At the MS-B86bl level, TaNbPd [P4/nmm] shows a volume of 16.8 Å³ per atom. According to HSE12s, MgV5O12 [C2] (uniaxial [100] strain of -1%) has a volume of 13.4 Å³ per atom. At the SevenNet-0 (machine-learned potential) level, Co3Pd [P-6m2] shows a volume of 12.3 Å³ per atom. At the r²SCAN level, Mn3CdO4 [Pmmm] (constrained to the Mg3CdO4 lattice) shows a net moment of 1.88 μB per atom. According to r²SCAN, Cr5NiS8 [P2/m] has a net moment of 1.22 μB per atom. At the r²SCAN level, TiSeS4 [P2/m] (-1.2% biaxial strain in the (100) plane) shows an onset of strong absorption (10 per μm) of 1.137 eV, a reflectance at 589 nm of 32.55 %, a refractive index at 589 nm of 2.830, an extinction coefficient at 589 nm of 1.454, a refractive index at 193 nm of 0.938 and an extinction coefficient at 193 nm of 2.224. According to LDA, BaOsF6 [R-3m] has a largest spin moment on one atom of 1.534 μB. According to GLLB-SC, NaLiZnTe2 [P3m1] (+3% biaxial strain in the (0001) plane, other dimensions held) has a hole mass (harmonic mean over directions) of 0.436 m_e. At the GGA-PBEsol level, TaTi2C [Cmmm] shows a bulk modulus of 157 GPa. At the PET-OMAD-S (machine-learned potential) level, MgBe4SSe4 [R3m] (+2% isotropic strain within the (10-10) plane) shows a volume of 18.4 Å³ per atom. According to HSE06+BSE, YbI2 [Pnnm] (applied [001]–[100] shear of +5.4%) has a reflectance at 589 nm of 14.26 % and a refractive index at 589 nm of 2.214. At the r2SCAN+D3(BJ) level, Zr3Se5Te [R3] (-1.5% isotropic strain within the (0001) plane) shows a volume of 26.0 Å³ per atom. According to HSE, orthorhombic BaSi2 (+1.2% isotropic strain within the (100) plane) has a theoretical band gap of 1.35 eV. In experiments on unstrained BaSi2 (Pnma), the band gap is 1.24 eV (diffuse reflectance). According to WC, Sc4InSnC2 [P-6m2] has a theoretical band gap of 0.00 eV. According to r2SCAN+rVV10, SnSb [R3m] has a density of states within about 0.2 eV of the Fermi level of 0.090 states/eV per atom, a shear modulus (Hill average) of 16.28 GPa, a Young's modulus (Hill average) of 41.14 GPa, an elastic constant C11 of 72.94 GPa, an elastic constant C12 of 24.60 GPa and an elastic constant C13 of 14.60 GPa. At the GGA-PBEsol level, Rh3GaGe2 [P6/mmm] shows a bulk modulus of 173 GPa.